DFT results

Crystal; Space group; Case; lab value; Theory; Result
ordered Ga₀.₇₅Al₀.₂₅As; P3m1; point defect Al_Ga (q = 0) (site 2 of 3), 32-atom host supercell; -; PBE; "mean radial shift ⟨Δr⟩ of the defect's first neighbours (negative if inward) -0.007 Å; largest displacement magnitude among host-lattice atoms 0.009 Å"
Al6SiGe; P-6m2; Zn substituting for Ge, 16.7% Zn; -; PBE; "lattice constant a 5.764 Å; unit-cell edge length c 4.625 Å; mean distance between the dopant and its 12 nearest neighbours 2.844 Å; change in average atomic volume -0.435 %"
ordered In₀.₅Ga₀.₅S; R3m; point defect Zn_Ga, 1 of 7 replaced; -; PBE+D3(BJ); substitutional energy 0.69 eV
ordered Hf₀.₅Ti₀.₅N; P4/mmm; -; -; PBE; "lattice constant a 3.126 Å; unit-cell edge length c 4.406 Å"
ZrPtS2Se2; P3m1; Cl substituting for S (next to 3 Zr), 1 in 8; -; LDA; DOS near E_F (about ±0.4 eV) 0.208 states/eV per atom
WMoS2Se2; P3m1; under +1.5% of biaxial strain in the (0001) plane; -; PBE+D3(BJ); "lattice constant a 3.261 Å; unit-cell edge length c 12.36 Å"
ordered MoSe₀.₂₅S₀.₇₅Te; -; point defect W_Mo (next to 2 S, 1 Se and 3 Te) in a sheet, 1 of 16 replaced; -; PBEsol; "lattice constant a 6.660 Å; separation of the outermost nuclei along the surface normal 3.537 Å; mean distance between the dopant and its 6 nearest neighbours 2.574 Å; change in the in-plane area per atom 0.024 %"
PtAsBr; P3m1; free-standing 2D crystal, 3-layer-thick film; -; PBE+D3(BJ); cleaving energy 0.51 J/m2
MoSeTe; R3m; -; -; LDA; effective mass of electrons 0.60 m0
ordered Sn₀.₂₅Si₀.₇₅; P2₁/m; point defect Ga_Sn, 1 of 8 replaced; -; PBEsol; substitutional energy -0.73 eV
Mg (magnesium); R3̄m; (112̄0) facet, 9.6-Å-thick slab; -; LDA; DOS near E_F (about ±0.2 eV) 0.491 states/eV per atom
InS; P63/mmc; sheet, 3 layers; bulk InS (orthorhombic, Pnnm): band gap 2.11 eV (single crystal, 10 K, optical absorption); PBE+D3(BJ)+SOC; calculated energy gap 1.16 eV